Calculated properties

Mo3AlC2 (P63/mmc); SOGGA; DOS near E$_{F}$ (about ±0.4 eV) 0.694 states/eV per atom
intermetallic Pt$_{2}$Al$_{3}$ (P6$_{3}$/mmc), at p = 3 GPa; LAK; DOS near E$_{F}$ (about ±0.2 eV) 0.387 states/eV per atom
YVIr2Sb2 (Pmn21); DFT-r2SCAN (remark: doubtful); directionally averaged hole effective mass (harmonic mean) 0.735 m_0
MoCsSO$_{6}$ (P312); mBEEF; magnetic moment per atom 0.11 Bohr magnetons per atom
NaBiW2Se8 (C2/m); DFT-HSE06; calculated E$_{g}$ (direct) 0.526 eV
intermetallic TiNiAl$_{6}$ (C2/m); r²SCAN+rVV10; DOS near E$_{F}$ (about ±0.2 eV) 0.373 states/eV per atom
GeSc$_{4}$Se$_{7}$ (P$\bar{3}$m1); DFT-HSE06; calculated E$_{g}$ (direct) 1.957 eV
ruthenium aluminum oxide (RuAlO$_{3}$) (R$\bar{3}$); r²SCAN-L; magnetic moment per atom 0.20 Bohr magnetons per atom
ordered GaSe$_{0.5}$S$_{0.5}$ (P$\bar{6}$m2); r²SCAN+D3(BJ); density 4.526 g/cm^3; mean nearest-neighbour distance 2.391 Å; a-axis length 3.666 Å; c-axis length 15.79 Å; average Ga-site bond length (4 nearest neighbors) 2.402 Å
intermetallic Ag$_{4}$CuNiSn$_{2}$ (Pm), -0.5% [100] uniaxial strain; BLYP (remark: doubtful: it relaxed to a cell whose proportions differ from the given one's by over 8%); average volume per atom 19.4 Å³/atom
chalcopyrite CuGaS2 (I-42d); DFT-r2SCAN; average volume per atom 18.8 Å³/atom; vs expt.: volume = 18.75 Å³/atom (diffraction)
thallium aluminum fluoride (TlAlF$_{6}$) (R$\bar{3}$); DFT-PBEsol; formation energy -2.64 eV per atom
C$_{3}$H$_{9}$ClSi (P2$_{1}$/m), biaxially strained by +1% in the (100) plane; rVV10; m$_{e}$* 0.53 m_0
Sr2MgTe3 (P-3m1); MS2; m$_{e}$* 0.37 m_0
Ca2TeSe2 (I4/mmm), on the lattice of Ba2TeSe2; DFT (LDA); strong-absorption onset (α = 10 μm⁻¹) 2.103 eV; power reflection coefficient at 589 nm 35.36 %; refractive index at 589 nm 3.873; extinction coefficient at 589 nm 0.470; refractive index at 193 nm 1.094; extinction coefficient at 193 nm 1.597
AmOBr, 2D slab, biaxially strained in plane by +2.25%; DFT-r2SCAN (remark: doubtful); vacuum work function 5.79 eV
C$_{10}$H$_{24}$Cu$_{2}$N$_{4}$O$_{8}$ (P$\bar{1}$); HSE12s (remark: not the ground state; doubtful); m$_{e}$* 4.22 m_0
calcium lanthanum cobalt germanide (CaLaCo$_{4}$Ge$_{4}$) (P4/mmm); PET-OMat-S (machine-learned potential); formation energy -0.53 eV per atom
MgAgCuSiSe$_{2}$Te$_{2}$ (C2); PET-OMat-S (machine-learned potential); modulus of rigidity (Hill average) 18.00 GPa; Hill-averaged Young's modulus 47.92 GPa; Poisson's ratio (Voigt–Reuss–Hill average) 0.331; polycrystalline longitudinal sound velocity 3.812 km s⁻¹; polycrystalline shear wave velocity 1.915 km s⁻¹; θ$_{D}$^el 213.3 K
intermetallic CrPtPdNi (P2/m), biaxially strained by -1.6% in the (010) plane; DFT-PBEsol; DOS near E$_{F}$ (about ±0.4 eV) 1.207 states/eV per atom; max. atomic spin moment m$_{s}$ 2.776 μ_B; E$_{strain}$ 8.191 meV atom⁻¹; ⟨σ$_{∥}$⟩ (tension positive) -6.058 GPa
wurtzite CuH, under biaxial strain of +2.4% in the (0001) plane, other dimensions fixed; PBEsol+D3; calculated bandgap 0.70 eV
intermetallic Y$_{3}$Pd$_{2}$Mg (P4/mmm); DFT-PBEsol; DOS near E$_{F}$ (about ±0.2 eV) 0.701 states/eV per atom
ordered CdSe$_{0.8}$Te$_{0.2}$ (I4/mmm); DFT-PBEsol; formation energy -0.41 eV per atom
intermetallic LaBi (P4/mmm), with the lattice vectors of LaSb; DFT-PBEsol; bulk modulus K 75 GPa; vs expt.: LaBi (rock salt (B1), Fm-3m): bulk modulus = 52 GPa (powder, high-pressure synchrotron XRD)